Computed values

* ordered Hf2.5Zr0.5GaO (Amm2, #38): HSEsol+SOC near-Fermi-level density of states (DOS, window half-width ≈ 0.4 eV) 0.395 states/eV per atom
* Ca3Y3P3TeS2 (Cm, #8): HSE06 elastic Debye temperature θ_D 391.4 K
* Y6LuGaO (F-43m, #216): r2SCAN+rVV10 (remark: doubtful: it includes the strain energy of another functional's geometry) mixing energy relative to Y6Ga2O and Y6Lu2O in the Fm-3m structure 28.90 meV atom⁻¹
* Ti6TaCo5 (Immm, #71), (001) face, 18.9 Å thick layer: PET-OMat-S (machine-learned potential) specific surface energy 1.82 J/m2
* ordered ZnS0.75Te0.25 (Amm2, #38), P_Te center, 1 of 4 replaced: HSE06 calculated max. energy gap near E_F 1.532 eV, calculated energy of the lowest unoccupied state relative to the highest occupied state 0.000 eV
* MgVO3 (Cmcm, #63), (010) face, 20.3 Å thick layer: HSE06 calculated energy gap 3.59 eV
* LaYAg2 (P4/mmm, #123), (110) face, 7.7 Å thick layer: PET-OMat-S (machine-learned potential) specific surface energy 0.75 J/m2
* Pt8In (I4/mmm, #139): r²SCAN near-Fermi-level density of states (DOS, window half-width ≈ 0.4 eV) 0.918 states/eV per atom, arithmetic mean of the Voigt and Reuss shear moduli 66.45 GPa, aggregate Young's modulus Y (VRH) 183.0 GPa, single-crystal elastic constant C11 355.0 GPa, single-crystal elastic constant C12 175.2 GPa, single-crystal elastic constant C13 214.4 GPa
* Hf5Zn (P4/mmm): r2SCAN+D3(BJ)-ATM near-Fermi-level density of states (DOS, window half-width ≈ 0.4 eV) 1.003 states/eV per atom
* rutile-type ZrO2: evGW0@r2SCAN calculated energy gap 5.55 eV [lab value: ZrO2 (phase not stated): band gap 5.8 eV]
* CsKSeF6 (P312, #149), neutral Se_i center, supercell of 27 atoms: r²SCAN net magnetic moment of the simulation cell (spin only) 2 μ_B, largest local spin magnetic moment μ_spin 1.104 μ_B
* IrCo2Al4 (R-3m), (0001) surface, 6.5 Å film: r²SCAN specific surface energy 1.95 J/m2
* ordered In0.5Ga1.5NAs (R3m, #160), (11-20) face, 9.1 Å thick layer: HSE06 calculated minimum direct band gap 0.544 eV
* Ti2PSe2 (R-3m, #166), 2D sheet, number of layers: 3: LDA (VWN) near-Fermi-level density of states (DOS, window half-width ≈ 0.2 eV) 0.417 states/eV per atom
* YCuF6 (R-3), Zn substituting for Cu, 1 in 4: HSE06 calculated max. energy gap near E_F 5.394 eV, calculated energy of the lowest unoccupied state relative to the highest occupied state 0.878 eV, net magnetic moment of the simulation cell (spin only) 7 μ_B, largest local spin magnetic moment μ_spin 1.260 μ_B
* NiCu3Al (R3m, #160): OFR2 (remark: doubtful: it includes the strain energy of another functional's geometry) ΔE_f 0.00 eV atom⁻¹
* Mn4CoCu7Al4 (P-43m): GGA-PBEsol ΔE_f -0.12 eV atom⁻¹
* TiPdIn (P6_3/mmc, #194), (10-10) face, 16.0 Å thick layer: GGA-PBEsol near-Fermi-level density of states (DOS, window half-width ≈ 0.2 eV) 0.935 states/eV per atom
* FeIr4Co3 (C2/m, #12), Ru_Ir center, 1 of 16 replaced: GGA-PBEsol (remark: doubtful: it relaxed to a cell whose proportions differ from the given one's by over 8%) ΔE_sub 0.25 eV
* Zr2Ti2NbN5 (R3m), neutral Zr-on-Nb antisite, 40-atom cell, from the pure elements: r2SCAN+SOC (remark: doubtful: the cells may differ in a second way, such as a distortion that only some of them made, so their differences needn't come from the stated change) formation enthalpy -1.64 eV
* VNbO4 (C2/m, #12), (001) face, 18.7 Å thick layer: GGA-PBEsol WF 3.79 eV
* VPd (Pnma, #62), (110) face, 3.9 Å thick layer: HISS (remark: doubtful: it includes the strain energy of another functional's geometry) specific surface energy 1.71 J/m2
* Ba3Sc4O9 (R-3m, #166): HSE06 lattice parameter along the a axis 5.779 Å, c lattice constant 23.80 Å
* C15 NbCo2: vdW-DF-C09 near-Fermi-level density of states (DOS, window half-width ≈ 0.4 eV) 1.544 states/eV per atom
* TiW7 (Im-3m, #229), neutral V_W center (next to 8 W), supercell of 32 atoms: optB88-vdW near-Fermi-level density of states (DOS, window half-width ≈ 0.4 eV) 0.607 states/eV per atom
* Pt3TeSSe4 (P3m1, #156): r2SCAN+D3(BJ) lattice parameter along the a axis 3.754 Å, c lattice constant 15.58 Å
* Mg3ZnSn2O8 (Imm2), neutral Mg interstitial, 28-atom cell, from the pure elements: optB88-vdW (remark: doubtful: it includes the strain energy of another functional's geometry) formation enthalpy 1.54 eV
* ordered AgAl0.25Ga0.75Te2 (Cm, #8): PET-OMat-S (machine-learned potential) arithmetic mean of the Voigt and Reuss shear moduli 12.94 GPa, aggregate Young's modulus Y (VRH) 34.79 GPa, ω_max(Γ) of the simulation cell 320.4 cm⁻¹, mixing energy relative to AgAlTe2 and AgGaTe2 in the Pmn21 structure -0.519 meV atom⁻¹, Poisson's ratio (Voigt–Reuss–Hill average) 0.344, longitudinal wave velocity of the polycrystalline aggregate 3.153 km/s
* In5SbTe9 (P31m, #157): PBEsol+D3(BJ) near-Fermi-level density of states (DOS, window half-width ≈ 0.4 eV) 0.340 states/eV per atom
* PdAu2Zn5 (C2/m, #12): HSE06 near-Fermi-level density of states (DOS, window half-width ≈ 0.4 eV) 0.198 states/eV per atom
* SnS (I4/m, #87), (100) face, 5.5 Å thick layer: r²SCAN calculated energy gap 1.38 eV [lab value: bulk SnS (Pnma): band gap 1.01 eV (powder, diffuse reflectance spectroscopy)]
* Pd8Ag, (100)-oriented slab, film thickness ~8 Å, {110}-oriented with respect to the parent cubic axes, Au in place of the outermost Pd: GGA-PBEsol WF 5.23 eV